Computed values

With r2SCAN+D3(BJ), we obtain for W₃TaSe₈ (P6̄m2) (+2% [112̄0] uniaxial strain) a c lattice constant of 25.94 Å, a D_calc of 8.916 g/cm^3, a ⟨dNN⟩ of 2.539 Å, a minimum first-shell distance around W of 2.531 Å, a longest W–X distance (X = first-shell neighbor) of 2.549 Å and a mean transverse strain ε_trans of -0.384 %.

With r2SCAN+rVV10, we obtain for SnHf₂S₆ (P3̄m1) a mean atomic volume of 22.5 Å3/atom.

With GGA-PBEsol, we obtain for Sc₂Se₂Te (Immm) (under biaxial strain of -0.5% in the (001) plane) a hole effective mass mh* harmonically averaged over directions of 0.208 m_e, a strain energy of 0.505 meV atom⁻¹ and a direction-averaged in-plane stress σip (positive for tension) of -0.632 GPa.

Calculations on ReNb₃S₆Se₂ (Imm2) with rVV10 yield a density of states within about 0.4 eV of the Fermi energy of 0.413 states/eV per atom.

Calculations on IrLaBa₂O₆ (C2/m) with N12 yield a magnetization M of 0.20 μ_B/atom.

Calculations on Zr2InN (P63/mmc) with r²SCAN yield a lattice parameter a of 3.292 Å, a c lattice constant of 14.90 Å, a D_calc of 7.390 g/cm^3 and a ⟨dNN⟩ of 2.487 Å. As measured, it has a = 3.27, c = 14.83 Å (MAX phase) and a density of 7.53 g/cm³ (hexagonal, X-ray density).

With r²SCAN, we obtain for InZr₆Hf (Amm2) (+0.8% [001] uniaxial strain) a lattice parameter a of 8.857 Å, a b-axis length of 6.424 Å, a c lattice constant of 19.35 Å, a D_calc of 7.608 g/cm^3, a ⟨dNN⟩ of 3.144 Å and a minimum first-shell distance around Zr of 3.131 Å.

Calculations on NiCo₂Ti₃Si₃ (Amm2) with MACE-MPA-0 (machine-learned potential) yield a lowest Γ-point phonon frequency excluding acoustic modes (imaginary reported as negative) of 117.9 cm^-1.

Calculations on Al₄BAs₃Sb₂ (Cm) with GGA-PBEsol (remark: without LO-TO splitting) yield a maximum zone-center phonon frequency (no LO-TO splitting) of 577 cm^-1.

With HSE06, we obtain for Ag₂ZnPd₄ (Immm) an E_form of -0.29 eV/atom.

Calculations on barium titanate (BaTiO₃) (Pm3̄m) (at 12 GPa) with BLYP yield a theoretical band gap of 1.91 eV. When BaTiO3 (Pm-3m) at ambient pressure is measured, the band gap is 3.41 eV (thermal gap from high-temperature equilibrium conductivity (above 600 C), conductivity minimum vs PO2).

Calculations on C₄H₅N₃O₅ (P1̄) with HISS yield an electron effective mass of 3.85 m_e.

With GGA-PBEsol, we obtain for CoAu5 (P4/mmm) (+1.5% biaxial strain in the (001) plane) a lattice parameter a of 2.881 Å, a c lattice constant of 11.60 Å, a D_calc of 18.00 g/cm^3, a ⟨dNN⟩ of 2.763 Å, a minimum first-shell distance around Au of 2.645 Å and a longest Au–X distance (X = first-shell neighbor) of 2.899 Å.

Calculations on Pb₃PdSr (I4mm) (in the SrPdSn₃ lattice) with r²SCAN yield a ⟨dNN⟩ of 2.811 Å and a Pb-site bond distance averaged over the first neighbor shell of 2.659 Å.

With SCAN+rVV10, we obtain for Mo₂NbSe₄Te₂ (P6̄m2) an E_form of -0.56 eV/atom.

With rSCAN, we obtain for tetragonal platinum(II) sulfide (under biaxial strain of +0.75% in the (001) plane) (remark: doubtful) a hole effective mass mh* harmonically averaged over directions of 0.462 m_e.

With sX-LDA, we obtain for ThCuNO (P4/nmm) a theoretical band gap of 1.18 eV.

Calculations on InZnScY (F4̄3m) with r²SCAN yield a density of states within about 0.4 eV of the Fermi energy of 0.616 states/eV per atom.

Calculations on AuAgRb₂Cl₅F (Fmm2) (in the Cs₂AgAuCl₅F lattice) with ωB97X yield a theoretical smallest direct gap of 6.615 eV.

With HSE06+D3(BJ), we obtain for C₉H₆FeO₈ (P1̄) (at 0.5 GPa) (remark: without LO-TO splitting) a maximum zone-center phonon frequency (no LO-TO splitting) of 3213 cm^-1.

Calculations on C14H4Cl6N4 (P-1) with HSE06+D3(BJ) (remark: doubtful) yield an electron effective mass of 4.56 m_e.

Calculations on LiSrTeF (P4/nmm) with GGA-PBEsol yield an electron effective mass of 0.37 m_e.

Calculations on AuSrO₂ (C2/m) (-1.5% [010] uniaxial strain) with MS-B86bl (remark: doubtful) yield a hole effective mass mh* harmonically averaged over directions of 1.513 m_e.

Calculations on ordered WS₀.₅Se₁.₅ (P3m1) with LDA yield an E_form of -0.71 eV/atom.

With HSE06, we obtain for Ni₃Mo (Pmmn) (under biaxial strain of +1.6% in the (001) plane) a density of states within about 0.2 eV of the Fermi energy of 0.460 states/eV per atom, a strain energy of 7.514 meV atom⁻¹ and a direction-averaged in-plane stress σip (positive for tension) of 6.677 GPa.

With GGA-PBEsol, we obtain for Pt₃NiSi₈ (Pm3̄m) (remark: doubtful) a refractive index at 589 nm of 3.619 and an optical extinction coefficient at a wavelength of 589 nm of 2.182.

With r²SCAN, we obtain for Cr₂As (Fm3̄m) (remark: not the ground state) a density of states within about 0.4 eV of the Fermi energy of 0.760 states/eV per atom, a spin polarisation near the Fermi level of -12.51 % and a maximum site-projected spin moment of 3.320 μ_B. As measured, Cr2As (P4/nmm) has an ordered moment of 0.4 μB (for Cr, neutron diffraction).

Calculations on Sc4Pd3Zn (P4/mmm) with GGA-PBEsol yield a lattice parameter a of 3.298 Å, a c lattice constant of 12.90 Å, a D_calc of 6.681 g/cm^3 and a ⟨dNN⟩ of 2.832 Å.

With r²SCAN, we obtain for Ru₂TaZrBa₄O₁₂ (R3̄m) (under biaxial strain of +1% in the (0001) plane) a lattice parameter a of 5.939 Å, a c lattice constant of 28.48 Å, a D_calc of 6.960 g/cm^3, a ⟨dNN⟩ of 2.180 Å, a minimum first-shell distance around Ta of 2.013 Å and a longest Ta–X distance (X = first-shell neighbor) of 2.013 Å.

With r²SCAN, we obtain for Cd₆SSeTe₄ (P3m1) a lattice parameter a of 4.515 Å, a c lattice constant of 22.11 Å, a D_calc of 5.515 g/cm^3 and a ⟨dNN⟩ of 2.733 Å.

Calculations on SnAgGe₂Te₄ (P2/m) (+0.75% [010] uniaxial strain) with TM yield a theoretical band gap of 0.00 eV.

With GGA-PBEsol, we obtain for Ni₂MoTaTi₂ (P4mm) a density of states within about 0.2 eV of the Fermi energy of 0.959 states/eV per atom, a Hill-averaged shear modulus GH of 34.73 GPa, an E_Hill of 98.01 GPa, a C11 of 237.2 GPa, a C12 of 163.2 GPa and a C13 of 136.1 GPa.